Computed values

InAsSe (P-1, triclinic) by DFT-HSE06 -> computed electronic band gap 0.00 eV
Zn3MgO4 (P-43m, cubic) by DFT-HSE06 -> computed electronic band gap 3.06 eV [observed: Zn3MgO4 (alloy, P63mc): band gap 3.83 eV (film, optical absorption)]
K2PtC2 (P-3m1) by rev-vdW-DF2 -> computed electronic band gap 0.95 eV
GaAlSbAs (R3m) by r²SCAN+rVV10 -> computed electronic band gap 0.00 eV
Pr2O2Se (P-3m1, trigonal) by DFT-HSE06 (remark: 4f levels left out) -> computed electronic band gap 3.15 eV
Suzuki-type MgNa6Cl8 by DFT-HSE06 -> computed electronic band gap 6.57 eV
NaGaO2 (Pna21) by DFT-HSE06 -> computed electronic band gap 4.64 eV
InSe3 (P1, triclinic) by DFT-r2SCAN -> computed electronic band gap 0.98 eV
Ti3AlNaO8 (Cm, monoclinic) by DFT-HSE06 -> computed electronic band gap 4.35 eV
ZrO2 (Pca21, orthorhombic) by DFT-HSE06 -> computed electronic band gap 5.52 eV [observed: ZrO2 (phase not stated): band gap 5.8 eV]
CdAg2SiS4 (Pna21, orthorhombic) by DFT-r2SCAN -> computed electronic band gap 1.82 eV [observed: CdAg2SiS4 (Pmn21): band gap 2.56 eV (powder, diffuse reflectance)]
Te4O9 (R-3, rhombohedral) by r²SCAN+rVV10 -> computed electronic band gap 2.81 eV
Sb2SiTe4 (R-3m, rhombohedral) by vdW-DF-cx -> computed electronic band gap 0.00 eV
MnRb2F6 (P63mc, hexagonal) by DFT-HSE06 -> computed electronic band gap 5.90 eV
CrAsSe3 (C2/m, monoclinic) by DFT-HSE06 -> computed electronic band gap 0.55 eV
orthorhombic BeSiN2 (Pna21) by DFT-HSE06 -> computed electronic band gap 6.49 eV
GaCuGeS4 (I-4, tetragonal) by TASK -> computed electronic band gap 2.26 eV
Cu2CaSiTe3S (Cm, monoclinic) by DFT-HSE06 -> computed electronic band gap 1.76 eV
B2 AgF by PBE0 -> computed electronic band gap 2.10 eV [observed: AgF (phase not stated): band gap 2.8 eV (single crystal, indirect)]
MgK6Te4 (P63mc, hexagonal) by r²SCAN+rVV10 -> computed electronic band gap 2.29 eV
ZnMg3Se4 (Pmn21, orthorhombic) by r²SCANh -> computed electronic band gap 3.53 eV
SnGe2O6 (C2/c, monoclinic) by DFT-HSE06 -> computed electronic band gap 4.29 eV
InGa3Se4 (P63mc) by r²SCAN+rVV10 -> computed electronic band gap 1.15 eV
ottemannite Sn2S3 by G0W0 with spin-orbit coupling -> computed electronic band gap 1.25 eV [observed: band gap 1.09 eV]